Simulation summary

[GGA-PBE] LaYSc2O6 (P3m1): calculated band gap = 3.55 eV
[MACE-MPA-0 (machine-learned potential)] Pb5S4Se (R-3m), uniaxial strain ε = +1.6% along [1-100]: energy relative to the unstrained cell = 1.101 meV/atom, uniaxial stress, positive in tension = 0.802 GPa
[MACE-MPA-0 (machine-learned potential)] Sc2ZnO4 (R3m): lowest optical phonon at the zone centre (negative if imaginary) = 89.86 cm⁻¹
[PBE+D3] Si3P4 (P63/m), at p = 1.5 GPa: calculated band gap = 0.00 eV
[MACE-MPA-0 (machine-learned potential)] MgCdSn2O6 (R3): bulk modulus = 134 GPa
[MS2] W3Nb3Al2C4 (P3m1) (remark: doubtful: it includes the strain energy of another functional's geometry): formation energy = -0.20 eV per atom
[GGA-PBE] hexagonal close-packed zinc: volume = 15.3 Å³ per atom [experiment: volume = 15.21 Å³/atom (diffraction)]
[HSE] In3GaSe3S (P3m1), (0001) biaxial strain, ε_∥ = +1%, ε_⊥ = 0: calculated band gap = 1.08 eV